formula & symmetry & lab value & theory & volume [Å³ per atom] \\
\hline
TiInTlF6 & Cm & - & DFT-r2SCAN & 16 \\
Pt3Ti3ScY2 & Amm2 & - & rVV10+SOC & 20 \\
Ga4As3Bi & P-43m & - & SG4 & 25 \\
zinc-blende mercury(II) selenide & - & volume 27.98 Å³/atom (diffraction) & DFT-r2SCAN & 30 \\
SrRh2As2 & P21/c & - & DFT-r2SCAN & 20 \\
Ir2MnHf3 & P4/mmm & - & PET-OMat-S (machine-learned potential) & 17 \\
Li2MgZrS4 & P2/m & - & PET-MAD-S 1.6 (machine-learned potential) & 18 \\
UAuSn & P63/mmc & - & PET-OMat-S (machine-learned potential) & 22 \\
AlWMo3Nb & Cm & - & PET-OMat-S (machine-learned potential) & 16 \\
Mn3Re3Cd2Ge4 & Cmmm & - & HISS & 18 \\
HgZnGe2P2As2 & P1 & - & DFT (LDA) & 22 \\
La5YC3Se3 & Cm & - & PET-OMat-S (machine-learned potential) & 24 \\
CrIn2TeO8 & Cmmm & - & DFT-r2SCAN & 12 \\
AlSc2B3N6 & P31m & - & vdW-DF3-opt2 & 10 \\
ZrCu3NaSe2S2 & Cmm2 & - & DFT (LDA) & 21 \\
ellisite (Tl3AsS3) & - & volume 26.41 Å³/atom (diffraction) & DFT (LDA) & 25 \\